DFT results

[DFT (PBEsol)] WZ aluminum arsenide: density = 3.685 g/cm³, mean distance to the nearest neighbour = 2.459 Å, lattice constant a = 4.011 Å, lattice constant c = 6.593 Å, mean distance from the As site to its 4 nearest neighbours = 2.462 Å; vs experimental value: AlAs (cubic, F-43m): density = 3.76 g/cm³ (300 K)
[MACE-MPA-0 (machine-learned potential)] Hf₂V₂S₃Se₅, atomically thin sheet: formation energy = -1.1 eV/atom
[PET-MAD-S 1.6 (machine-learned potential)] BaNiS2 (P4/nmm), -1% uniaxial strain along [110]: volume = 21 Å³/atom; vs experimental value: unstrained BaNiS2 (P4/nmm): volume = 21.82 Å³/atom (diffraction)
[SevenNet-l3i5 (machine-learned potential)] Cu₂InGaO₅ (P6₃/mmc): volume = 12 Å³/atom
[DFT (PBEsol)] PtIr₃Ge₂Si₂ (Amm2) (remark: doubtful: it includes the strain energy of another functional's geometry): formation energy = -0.4 eV/atom
[DFT (PBEsol)] Ge₅Si₃ (P3m1), +2.4% biaxial strain in the (0001) plane: energy relative to the unstrained cell = 14.07 meV/atom, mean in-plane stress, positive in tension = 4.068 GPa
[DFT (PBEsol)] ZrHf2NbN4 (Cmmm), +2.4% uniaxial strain along [010]: density of states within about 0.2 eV of the Fermi level = 0.367 states/eV per atom, energy relative to the unstrained cell = 10.79 meV/atom, uniaxial stress, positive in tension = 12.77 GPa
[DFT-LDA] PdCuCoSn (P3m1): mean Fermi velocity = 1.662 10⁵ m/s
[MACE-MPA-0 (machine-learned potential)] Na₂O₆IBr (Cm): formation energy = -0.9 eV/atom
[rev-vdW-DF2] TaWSe₃Te (P3m1), +2% uniaxial strain along [1-100]: volume = 23 Å³/atom
[MACE-MPA-0 (machine-learned potential)] SrZr3O6 (R32) (remark: without LO-TO splitting): highest zone-center phonon frequency = 602 cm-1
[DFT (PBE)] InRuSn₄ (I4/mcm): density of states within about 0.4 eV of the Fermi level = 0.520 states/eV per atom, shear modulus (Hill average) = 20.59 GPa, Young's modulus (Hill average) = 55.85 GPa, elastic constant C11 = 109.0 GPa, elastic constant C12 = 36.30 GPa, elastic constant C13 = 46.07 GPa
[DFT (PBE)] TaNbCo₆ (P4/mmm), +2.25% shear strain between [110] and [001] (remark: doubtful: the differences between the cells may be largely numerical noise or rounding): density of states within about 0.2 eV of the Fermi level = 1.028 states/eV per atom
[SevenNet-l3i5 (machine-learned potential)] Ta2O5 (I4/mmm), at 1.5 GPa: volume = 19 Å³/atom; vs experimental value: Ta2O5 (Pmmm) at ambient pressure: volume = 12.73 Å³/atom (diffraction)
[DFT-LDA] TiAl2 (Cmmm), +0.75% biaxial strain in the (001) plane: density of states within about 0.2 eV of the Fermi level = 0.440 states/eV per atom, energy relative to the unstrained cell = 1.112 meV/atom, mean in-plane stress, positive in tension = 1.719 GPa
[r2SCAN meta-GGA] HfWO₅ (I4mm): mean electron effective mass = 0.48 m_e